Sn₃Se₄Te₂ (P3̄m1, no. 164), (0001) plane strained biaxially by -2% by PBEsol+D3(BJ) (remark: doubtful: the k-mesh, or the interpolation on it, may be too coarse) → density of states within about 0.2 eV of the Fermi energy 0.301 states/eV per atom
LiCaAgAl (F4̄3m, no. 216) by r²SCAN → density of states within about 0.2 eV of the Fermi energy 0.514 states/eV per atom, ⟨v_F⟩ 5.076 10⁵ m/s
AgAu₄Sn (P6̄m2, no. 187) by PBEsol → density of states within about 0.2 eV of the Fermi energy 0.230 states/eV per atom
HgIn (R3̄m, no. 166), (0001) plane strained biaxially by -2.4% by r²SCAN → density of states within about 0.2 eV of the Fermi energy 0.384 states/eV per atom, ⟨v_F⟩ 13.38 10⁵ m/s
Cr₂O₃S₃ (Cmm2, no. 35) by LDA (remark: doubtful) → density of states within about 0.2 eV of the Fermi energy 0.318 states/eV per atom, spin polarisation of the electronic states near the Fermi level -8.15 %
ZrNi₄Sn (F4̄3m, no. 216) by r²SCAN → density of states within about 0.2 eV of the Fermi energy 0.909 states/eV per atom
Fe₂P (P6̄2m, no. 189) by PBEsol → density of states within about 0.2 eV of the Fermi energy 1.138 states/eV per atom, maximum site-projected spin moment 2.065 Bohr magnetons; vs experimental value: ordered moment = 0.92 μB (single crystal, for Fe, 77 K, polarized neutron diffraction at liquid-nitrogen temperature)
InAlNSb (Cm, no. 8), (010) plane strained biaxially by +1% by PBEsol → density of states within about 0.2 eV of the Fermi energy 0.232 states/eV per atom, mean in-plane normal stress in the tension-positive convention 0.715 GPa